Simulation summary

yttrium scandium telluride (YScTe$_3$) [P2/m]
functional: r2SCAN+rVV10
volume per atom: 32.1 Å³/atom

Ag4RuO5 [P-1]
functional: r2SCAN
volume per atom: 14.6 Å³/atom

scandium palladium hydride (Sc$_7$Pd$_3$H$_5$) [P6$_3$mc]
functional: r2SCAN
volume per atom: 14.8 Å³/atom

Zn$_2$OS [I-42d]
functional: r2SCAN+rVV10
volume per atom: 15.1 Å³/atom

barium titanium oxide (BaTi$_2$O$_4$) [Immm]
functional: r2SCAN+U
volume per atom: 13.1 Å³/atom

nickel fluoride [Pbcn]
functional: r2SCAN+U
volume per atom: 10.9 Å³/atom
expt.: NiF2 (P42/mnm): volume = 11.11 Å³/atom (diffraction)

MnCuOSe [P2$_1$/m]
functional: HSE06+D3
volume per atom: 15.7 Å³/atom

H$_3$O$_2$Fe$_2$As$_4$F$_{25}$ [Pm]
functional: r2SCAN+U+rVV10
volume per atom: 12.6 Å³/atom

lanthanum yttrium gallium oxide (LaY$_2$GaO$_6$) [Cmc2$_1$]
functional: r2SCAN
volume per atom: 14.1 Å³/atom

O$_4$Al$_4$F$_{16}$ [Pm]
functional: r2SCAN+rVV10
volume per atom: 11.7 Å³/atom

scandium zirconium cobalt boride (Sc$_{11}$ZrCo$_7$B$_{16}$) [P6/mmm]
functional: r2SCAN
volume per atom: 11.6 Å³/atom

Ba4Sc2Cr5HfGe2VO8 [P4/mmm]
functional: r2SCAN
volume per atom: 16.6 Å³/atom

silver zinc scandium selenide (AgZn$_3$ScSe$_5$) [P3m1]
functional: r2SCAN+rVV10
volume per atom: 21.6 Å³/atom

wurtzite-derived Mg$_2$SbN$_3$
functional: r2SCAN
volume per atom: 13.5 Å³/atom

barium hafnium niobium telluride (Ba$_2$HfNbTe$_6$) [P2$_1$/m]
functional: r2SCAN+rVV10
volume per atom: 32.5 Å³/atom

La$_2$Pd$_{17}$ intermetallic [R-3m]
functional: r2SCAN
volume per atom: 17.1 Å³/atom

Ni$_{16}$O$_{31}$F [P3m1]
functional: r2SCAN
volume per atom: 10.3 Å³/atom

magnesium gallium oxide (Mg$_2$Ga$_2$O$_3$) [Pm]
functional: r2SCAN
volume per atom: 11.5 Å³/atom

Bi2Fe2O5 [Pnma]
functional: r2SCAN+U+rVV10
volume per atom: 13.7 Å³/atom

CdGaAsO [P63]
functional: r2SCAN+rVV10
volume per atom: 20.3 Å³/atom

Hg$_2$PoS [I-42d]
functional: r2SCAN+rVV10
volume per atom: 31.2 Å³/atom

indium niobium oxide (In$_2$NbO$_5$) [Cm]
functional: r2SCAN
volume per atom: 13.7 Å³/atom

InSiS [R-3m]
functional: r2SCAN+rVV10
volume per atom: 24.4 Å³/atom

lanthanum yttrium magnesium oxide (LaYMgO$_4$) [Pbcm]
functional: r2SCAN
volume per atom: 13.3 Å³/atom